{"formula": "monoclinic indium monoselenide", "xc": "r2SCAN+D3(BJ)", "lattice parameter along the a axis [Å]": 11.72, "b-axis lattice constant [Å]": 4.103, "c [Å]": 4.761, "mass density [g/cc]": 5.994, "average nearest-neighbor distance [Å]": 2.676, "∠(a, c) of the conventional cell [degrees]": 110.3, "measured": "InSe (rhombohedral, R3m): density = 5.53 g/cm³"}
{"formula": "PdPt₃Si₄", "sg": "No. 6", "case": "cobalt atom occupying a palladium lattice site, 1 out of 4", "xc": "GGA-PBE", "lattice parameter along the a axis [Å]": 5.609, "b-axis lattice constant [Å]": 3.574, "c [Å]": 6.018, "average bond length at the dopant site (10 nearest neighbors) [Å]": 2.604, "volumetric strain based on volume per atom [%]": -1.484}
{"formula": "wurtzite beryllium oxide", "sg": "No. 186", "case": "at a (0001) biaxial strain of +2.4%", "xc": "GGA-PBE", "lattice parameter along the a axis [Å]": 2.779, "c [Å]": 4.368, "measured": "unstrained BeO (bromellite, P63mc): a = 2.693, c = 4.395 Å"}
{"formula": "AlC₂Ta₃ MAX phase", "xc": "r²SCAN", "lattice parameter along the a axis [Å]": 3.090, "c [Å]": 19.21, "measured": "a = 3.09, c = 19.16 Å"}
{"formula": "tr3-calcium disilicide", "case": "antimony atom occupying a silicon lattice site, doped with 6.25% antimony and biaxially strained by -1.2% in the (0001) plane", "xc": "GGA-PBEsol", "lattice parameter along the a axis [Å]": 3.764, "c [Å]": 15.91, "average bond length at the dopant site (3 nearest neighbors) [Å]": 2.589, "volumetric strain based on volume per atom [%]": 1.053}
{"formula": "Au₄Ti", "sg": "No. 87", "xc": "LDA", "lattice parameter along the a axis [Å]": 6.417, "c [Å]": 3.929, "measured": "a = 6.46, c = 3.976 Å (X-ray diffraction)"}
{"formula": "YRh2Ge2", "sg": "I4/mmm", "xc": "r²SCAN", "lattice parameter along the a axis [Å]": 4.109, "c [Å]": 10.30, "mass density [g/cc]": 8.400, "average nearest-neighbor distance [Å]": 2.586, "shortest interatomic distance [Å]": 2.441, "measured": "a = 4.103, c = 10.207 Å (CeAl2Ga2 type)"}
{"formula": "In₈NO₁₁", "sg": "No. 1", "case": "dopants on nearby sites", "xc": "r²SCAN", "lattice parameter along the a axis [Å]": 7.908, "b-axis lattice constant [Å]": 7.884, "c [Å]": 7.995, "shortest N–N distance [Å]": 2.801}
{"formula": "Ge3Si3N8", "sg": "R3", "xc": "GGA-PBEsol", "lattice parameter along the a axis [Å]": 9.373, "c [Å]": 5.755}
{"formula": "CIn₂O", "sg": "No. 156", "xc": "GGA-PBE", "lattice parameter along the a axis [Å]": 3.702, "c [Å]": 5.749, "mass density [g/cc]": 6.271, "average nearest-neighbor distance [Å]": 2.211, "shortest interatomic distance [Å]": 2.191}
{"formula": "lithium chromate(V)", "sg": "No. 31", "case": "fluorine atom occupying an oxygen lattice site (site 2 of 3), 12.5% F-doped", "xc": "GGA-PBEsol", "lattice parameter along the a axis [Å]": 6.278, "b-axis lattice constant [Å]": 5.448, "c [Å]": 4.906, "average distance from the impurity site to its closest neighbour [Å]": 1.906, "volumetric strain based on volume per atom [%]": 0.826}
{"formula": "Ba2NaOsO6", "sg": "Fm-3m", "case": "Rb substituting for Ba, 1 in 8", "xc": "GGA-PBE", "lattice parameter along the a axis [Å]": 8.374, "average bond length at the dopant site (12 nearest neighbors) [Å]": 3.037, "volumetric strain based on volume per atom [%]": 0.617}
{"formula": "AlGa₅N₆", "sg": "No. 146", "case": "zinc atom occupying a gallium lattice site (site 3 of 3), 1 out of 10", "xc": "GGA-PBE", "lattice parameter along the a axis [Å]": 5.554, "c [Å]": 15.67, "average bond length at the dopant site (4 nearest neighbors) [Å]": 2.037, "volumetric strain based on volume per atom [%]": 0.497}
{"formula": "Nb4C2PS", "sg": "P-6m2", "case": "O substituting for C, under +2.4% of biaxial strain in the (0001) plane, 1 in 8", "xc": "GGA-PBE", "lattice parameter along the a axis [Å]": 3.382, "c [Å]": 11.44, "average bond length at the dopant site (6 nearest neighbors) [Å]": 2.443, "volumetric strain based on volume per atom [%]": 0.411}
{"formula": "lucabindiite (As₄ClKO₆)", "case": "silicon atom occupying an arsenic lattice site, 1 out of 12", "xc": "GGA-PBE", "lattice parameter along the a axis [Å]": 5.335, "c [Å]": 9.185, "average bond length at the dopant site (3 nearest neighbors) [Å]": 1.674, "volumetric strain based on volume per atom [%]": -0.506}
{"formula": "phosphorus", "sg": "No. 64", "xc": "PBE+D3(BJ)", "lattice parameter along the a axis [Å]": 3.323, "b-axis lattice constant [Å]": 10.20, "c [Å]": 4.164, "measured": "a = 3.313, b = 10.473, c = 4.374 Å (orthorhombic black phosphorus (A17), neutron powder diffraction, on the paper's own axes)"}